Computed values

When ordered Zr0.5Ti0.5Ge in Pmmn, no. 59 is calculated with PET-OMAD-S (machine-learned potential), the frequency of the lowest Γ-point optical mode (negative values denote imaginary frequencies) is -53.37 cm^-1.
We ran r²SCAN on the Ag-Cd compound AgCd in Pm-3m, no. 221 and found that its density is 9.786 g/cm³, its avg. NN distance rNN is 2.896 Å, its unit-cell edge length a is 3.344 Å and its average of the 8 shortest interatomic distances from the Ag site is 2.896 Å. Experimentally, it has a = 3.33 Å (β', CsCl type, 298 K).
We ran LDA on MgZn6O7 in C2/m (on the lattice of CdZn6O7) and found that its CBM effective mass is 0.21 m_e.
When Na4H3F in P4/mmm, no. 123 (under +2.25% shear between [110] and [001]) is calculated with PBEsol0, the computed Eg^dir is 6.532 eV.
We ran r²SCAN+D3(BJ) on Hf2ZrSe4Te2 in P3m1, no. 156 (biaxial ε∥ = +2%, (0001) plane) and found that its electronic DOS in a window of about ±0.2 eV centered on the Fermi energy is 0.181 states/eV per atom, its strain energy is 6.710 meV/atom and its average in-plane stress (σxx + σyy)/2 (tensile > 0) is 2.089 GPa.
When Zn2As2O7 in C2/m is calculated with r²SCAN, the volume per atom is 11.9 Å³ per atom. Experimentally, Zn2As2O7 (C2/c) has a volume of 12.13 Å³/atom (240 K, diffraction).
When ZrTeO4 in Cmmm, no. 65 is calculated with GGA-PBEsol, the volume per atom is 13.5 Å³ per atom.
We ran PW91 on hP12-WB2 and found that its computed band gap is 0.00 eV. Experiment gives it a band gap of 0 eV (metallic, no gap).